First-principles data

When LaNi5 (P6/mmm) is measured, the volume is 14.42 Å³/atom (diffraction). At the rev-vdW-DF2 level, CaCu5-type LaNi5 (P6/mmm) shows an atomic volume of 14.1 Å³ per atom.
When WCl6 (R-3) is measured, the volume is 25.50 Å³/atom (diffraction). At the rev-vdW-DF2 level, WCl<sub>6</sub> (R-3) shows an atomic volume of 25.4 Å³ per atom.
In the lab, VBO3 (R-3c) shows a volume of 8.64 Å³/atom (diffraction). At the PBE0 level, calcite-type VBO<sub>3</sub> (R-3c) shows an atomic volume of 8.9 Å³ per atom.
According to AM05, Ni2TiIn (Fm-3m) has an atomic volume of 13.7 Å³ per atom.
Measurements on TiF3 (R-3c) find a volume of 14.53 Å³/atom (diffraction). At the PET-OMATPES (a learned potential that was trained on r2SCAN), at its own relaxed structure and not DFT's level, rhombohedral TiF<sub>3</sub> (remark: in space group Pm-3m) shows an atomic volume of 15.2 Å³ per atom.
At the r2SCANh level, EuZn<sub>2</sub>P<sub>2</sub> (P-3m1) shows an atomic volume of 19.9 Å³ per atom.
As measured, Tl2SeO4 (Pnma) has a volume of 18.91 Å³/atom (diffraction). At the BLYP level, beta-K2SO4-type Tl<sub>2</sub>SeO<sub>4</sub> (remark: it relaxed far from the starting structure) shows an atomic volume of 23.1 Å³ per atom.
In experiments on Ba6BiB3S12 (P21/c), the volume is 25.68 Å³/atom (293 K, diffraction). According to revPBE, Ba<sub>6</sub>BiB<sub>3</sub>S<sub>12</sub> (P2<sub>1</sub>/c) (remark: it relaxed far from the starting structure) has an atomic volume of 27.7 Å³ per atom.
According to PBE, scacchite (MnCl2) (R-3m) has an atomic volume of 26.7 Å³ per atom.
Experiment gives HoRh (Pm-3m) a volume of 19.44 Å³/atom (diffraction). According to revPBE, HoRh (Pm-3m) has an atomic volume of 20.2 Å³ per atom.
According to PBE, Ru2MnGe (Fm-3m) has an atomic volume of 13.5 Å³ per atom.
Experiment gives TiC (Fm-3m) a volume of 10.13 Å³/atom (diffraction). According to HSE06, rock-salt TiC has an atomic volume of 10.0 Å³ per atom.
Experiment gives Sb (R-3m) a volume of 30.21 Å³/atom (299 K, diffraction). At the PBE0 level, rhombohedral Sb (R-3m) shows an atomic volume of 31.4 Å³ per atom.
Experiment gives Yb (P63/mmc) a volume of 41.63 Å³/atom (diffraction). At the revPBE level, Yb (Fm-3m) shows an atomic volume of 37.8 Å³ per atom.
According to revTPSS, LaCuOTe (P4/nmm) has an atomic volume of 19.8 Å³ per atom.
In experiments on Cr3Ir (Pm-3n), the volume is 12.71 Å³/atom (diffraction). At the BEEF-vdW level, A15 Cr<sub>3</sub>Ir shows an atomic volume of 12.9 Å³ per atom.
At the r2SCAN+D3 level, spinel Sn<sub>3</sub>N<sub>4</sub> (Fd-3m) shows an atomic volume of 13.1 Å³ per atom.
In experiments on CsBa2SnS4Cl (P21/c), the volume is 30.44 Å³/atom (153 K, diffraction). At the PBE level, CsBa<sub>2</sub>SnS<sub>4</sub>Cl (P2<sub>1</sub>/c) shows an atomic volume of 32.1 Å³ per atom.
As measured, Ba2YCu4O8 (Cmmm) has a volume of 13.49 Å³/atom (295 K, diffraction). At the RPBE level, Y-124 (Ba<sub>2</sub>YCu<sub>4</sub>O<sub>8</sub>) shows an atomic volume of 14.4 Å³ per atom.
According to r2SCAN+D3, Nd3Ga3Ge2O10S3 (P-62c) has an atomic volume of 15.2 Å³ per atom.
In experiments on RbBa2P5O15 (Pc), the volume is 14.94 Å³/atom (173 K, diffraction). At the r2SCAN0 level, RbBa<sub>2</sub>P<sub>5</sub>O<sub>15</sub> (Pc) shows an atomic volume of 15.0 Å³ per atom.
When TlGaTe2 (I4/mcm) is measured, the volume is 30.48 Å³/atom (diffraction). According to revPBE+D3, TlGaTe<sub>2</sub> (I4/mcm) has an atomic volume of 29.4 Å³ per atom.
At the B3LYP level, B2 RhAl (Pm-3m) shows an atomic volume of 13.5 Å³ per atom.
According to SCAN, half-Heusler LuPtBi has an atomic volume of 23.6 Å³ per atom.